DFT results

Experimentally, MgI2 (P-3m1) has a volume of 34.18 Å³/atom (150 K, diffraction). According to PBEsol+D3(BJ), MgI2 in P63/mmc has a V/N of 38.4 A^3/atom.

According to PET-OMat-S (machine-learned potential), AuCuSn2 in P-3m1 (+3% biaxial strain in the (0001) plane, other dimensions held) has an elastic strain energy of 17.82 meV/atom and a half-trace of the in-plane stress tensor (compression negative) of 4.115 GPa.

At the PBE+D3(BJ) level, W3ReS4Se4 in P-6m2 shows a density of states within about 0.4 eV of the Fermi energy of 0.233 states/eV per atom, an electron spin polarization in an energy window around EF of 19.20 % and a largest local spin magnetic moment μ_spin of 0.408 μ_B.

According to SevenNet-l3i5 (machine-learned potential), Ta2WMoP4 in P3m1 has a formation enthalpy of -0.80 eV/atom.

According to DFT-r2SCAN, CoCuAl4 in P4/mmm (on the lattice of IrCuAl4) has a mean nearest-neighbour distance of 2.522 angstrom and an average nearest-neighbor distance at the 10-coordinate Co site of 2.551 angstrom.

At the WC level, TiHfSiGe in Pmmm shows a density of states within about 0.2 eV of the Fermi energy of 0.529 states/eV per atom.

Experimentally, CdTe (F-43m) has a volume of 34.01 Å³/atom (diffraction). According to DFT-r2SCAN, wurtzite CdTe in P63mc has a V/N of 35.0 A^3/atom.

According to DFT-PBEsol, Y2Sc2AlN5 in R3m has a unit-cell edge length a of 3.232 angstrom, a unit cell dimension c of 39.28 angstrom, a density of 5.114 g cm⁻³ and a mean nearest-neighbour distance of 2.260 angstrom.

According to MACE-MPA-0 (machine-learned potential), Cs3NbO8 in I-42m has a formation enthalpy of -1.54 eV/atom.

According to DFT-r2SCAN, Sc2O3 in R-3 has a relative total energy (Pna21 phase taken as zero) of 1.37 meV/atom.

Experiment gives unstrained WO2 (P21/c) a volume of 11.09 Å³/atom (diffraction). According to DFT-PBEsol, rutile WO2 in P42/mnm (+1.2% biaxial strain in the (001) plane) has a V/N of 11.2 A^3/atom.

At the GFN1-xTB (tight binding) level, RuCo2NiSi8 in C2/m shows a bulk modulus of 136 GPa.

According to DFT-PBEsol, Tl2Ga2SeTe3 in Fmm2 has a maximum first-shell Tl–neighbour separation r_max of 3.510 angstrom.

At the PW91 level, Fe2CoAl in P4/mmm (+4.5% shear strain between [110] and [001]) shows a density of states within about 0.2 eV of the Fermi energy of 0.911 states/eV per atom, a mean Fermi speed of 2.516 10⁵ m/s, an electron spin polarization in an energy window around EF of -58.93 % and a largest local spin magnetic moment μ_spin of 1.974 μ_B.

At the DFT-r2SCAN level, Ga5AlP6 in C222 (-1.2% biaxial strain in the (001) plane) shows a unit-cell edge length a of 5.391 angstrom, a lattice parameter b of 16.17 angstrom, a unit cell dimension c of 5.513 angstrom, a density of 3.879 g cm⁻³, a mean nearest-neighbour distance of 2.351 angstrom and a minimum first-shell coordination distance d_min of Ga of 2.351 angstrom.

According to DFT-PBEsol, MgNb2O6 in P42/mnm (-1% biaxial strain in the (001) plane) (remark: doubtful: the k-points may have missed a band edge, or a crossing of bands) has a conduction-band effective mass of 1.20 mₑ.